DFT results

In experiments on C (Fd-3m), the volume is 5.67 Å³/atom (293 K, diffraction). 4H diamond (C) in P63/mmc was studied in Tersoff (force field), where its cell volume per atom equals 5.7 Å³/atom.
Fe₃Co₂Pt in Cmmm, no. 65 was studied in PET-OMat-S (machine-learned potential), where its cell volume per atom equals 12.4 Å³/atom.
Li₃SrAlTe₄ in P-43m, no. 215 was studied in DFT-PBE, where its cell volume per atom equals 31.8 Å³/atom.
Within DFT-PBEsol, NiFe₂Co in I4/mmm, no. 139 is found to have a cell volume per atom of 10.8 Å³/atom.